Computed values

r2SCAN predicts that the Mg2Pd3Zn4 (010) surface (No. 12) (t_film = 7.8 Å) has an average DOS within approximately ±0.2 eV of the Fermi level of 0.324 states/eV per atom.
vdW-DF-C09 predicts that the Nb3Se4 (0001) surface (No. 176) (t_film = 3.4 Å) has a work function Φ of 4.39 eV.
r2SCAN predicts that an Y_La center in La2Pd4ZnAl3 (No. 21) (site fraction 1/8) has a ΔE_sub of 0.07 eV.
HSE06 predicts that Ba2CaLaTe4 (No. 10) has an enthalpy of formation of -1.90 eV atom⁻¹.
optB88-vdW gives a neutral Ta-on-Mo antisite in TaMoS3Se (P-3m1) (36-atom cell, from the pure elements) (remark: doubtful: it includes the strain energy of another functional's geometry) a defect formation enthalpy ΔH_f of -0.84 eV.
r2SCAN predicts that an As_Ge center (next to 6 Pd and 3 Sc) in ScPdGe (No. 157) (site fraction 1/9) has a ΔE_sub of -0.32 eV.
HSE06 gives Sc substituting for Co in Co2B (I4/mcm) (1 in 16) (remark: doubtful: the cell isn't fully relaxed) an average DOS within approximately ±0.4 eV of the Fermi level of 0.237 states/eV per atom, a spin polarization around the Fermi energy of 6.71 %, a net magnetic moment of the simulation cell (spin only) of 20.52 μB and a largest local magnetic moment (spin contribution) of 1.900 μB.
PBEsol predicts that Al7P4Sb2As (P1) has a cell volume per atom of 23.0 Å³/atom.
optB88-vdW predicts that a neutral N vacancy in NbMoN2 (P-6m2) (36-atom cell, from the pure elements) (remark: doubtful: it includes the strain energy of another functional's geometry) has a defect formation enthalpy ΔH_f of 1.95 eV.
PBEsol predicts that the D011 nickel trialuminide (001) surface (t_film = 9.6 Å) has an average DOS within approximately ±0.2 eV of the Fermi level of 0.408 states/eV per atom.
HSE06 gives the Fe5CoNi4 (101) surface (No. 83) (t_film = 8.9 Å) an average DOS within approximately ±0.2 eV of the Fermi level of 0.209 states/eV per atom, a spin polarization around the Fermi energy of -10.65 % and a largest local magnetic moment (spin contribution) of 3.349 μB.
HSE06 predicts that a (11-20)-oriented film of AgCu2 (parent-cubic {211} orientation, with a thickness of about 8 Å) has an average DOS within approximately ±0.2 eV of the Fermi level of 0.207 states/eV per atom.
PBEsol predicts that NbRhPt3 (No. 63) has a B_0 of 280 GPa.
HSE06 predicts that the (100) surface of KP (P212121) (9.0 Å film) has a calculated electronic band gap of 0.40 eV.
r2SCAN predicts that Sn2NiF6 (No. 147) has a cell volume per atom of 14.6 Å³/atom.
PBEsol predicts that a Nb_Ga center in delafossite copper gallium oxide (with 14.3% niobium) (remark: doubtful) has a net magnetic moment of the simulation cell (spin only) of 1.926 μB.
PET-OMat-S (machine-learned potential) predicts that a Hf_Yb center in YbPdTl (No. 157) (site fraction 1/9) has a ΔE_sub of 1.06 eV.
r2SCAN predicts that the La2RuCo3 (10-10) surface (No. 194) (t_film = 13.3 Å) (remark: doubtful) has a work function Φ of 2.25 eV.
PBEsol gives Pt4NiAg (No. 123) a lowest zone-center optical phonon frequency (negative if imaginary) of 56.11 cm⁻¹.
AM05 predicts that full-Heusler Co2FeAl has an average DOS within approximately ±0.4 eV of the Fermi level of 0.500 states/eV per atom, a spin polarization around the Fermi energy of -13.56 % and a largest local magnetic moment (spin contribution) of 2.705 μB. In the lab, CoFe0.5Al0.5 (Pm-3m) shows an ordered moment of 2.68 μB (film, 10 nm, for Fe, 300 K, XMCD sum rules).
r2SCAN predicts that a neutral V_Rh center in Rh2Ga5 (No. 2) (in the gallium-rich limit, using a cell of 28 atoms) has a defect formation enthalpy ΔH_f of 0.57 eV.
PBEsol+D3(BJ) gives Cs2NaLaBr4Cl2 (No. 139) a cell volume per atom of 34.0 Å³/atom.
HSE06 gives the (10-10) surface of Mg3RhCu2 (P-3m1) (3.8 Å film) (remark: doubtful) a work function Φ of 3.44 eV.
r2SCAN gives the (001) surface of Sc5Rh6Ga (Immm) (20.0 Å film) an average DOS within approximately ±0.2 eV of the Fermi level of 0.461 states/eV per atom.
PBEsol predicts that Cu substituting for Ge (next to 1 S and 2 Se) in Ge7S3SeTe3 (P1) (1 in 14) has a lattice parameter a of 3.894 Å, a unit-cell edge length b of 4.188 Å, a cell parameter along the c axis of 19.86 Å, an average bond length at the dopant site (3 nearest neighbors) of 2.316 Å and a relative change in volume per atom of -0.804 %.
HSE12s gives the CaCu2Al (11-20) surface (No. 160) (t_film = 10.4 Å) (remark: doubtful: it includes the strain energy of another functional's geometry) a γ_surf of 1.02 J/m2.
r2SCAN predicts that the (101) surface of Nb2Co (I4/mcm) (7.7 Å film) has a γ_surf of 2.72 J/m2.
MACE-MPA-0 (machine-learned potential) gives Ag4CuAl3 (No. 10) a lowest zone-center optical phonon frequency (negative if imaginary) of 41.09 cm⁻¹.
r2SCAN predicts that a Ga_Si center (site 4 of 6) in Si8CGe7 (No. 25) (site fraction 1/16) has a ΔE_sub of 0.56 eV.
PBEsol gives a Ge_Si center (site 2 of 3) in Y2RuIr3Si4 (No. 115) (site fraction 1/16) an average DOS within approximately ±0.4 eV of the Fermi level of 0.497 states/eV per atom.
rVV10+SOC gives a nanosheet of UNI (No. 129) (2 ML) (remark: doubtful) a work function Φ of 4.37 eV.
r²SCAN+D4 predicts that an Ag_Cd center (site 3 of 3) in Cd3Hg4ZnS8 (No. 6) (site fraction 1/6) has a calculated widest gap in the density of states around E_F of 0.602 eV and a calculated E_LUMO − E_HOMO of 0.000 eV.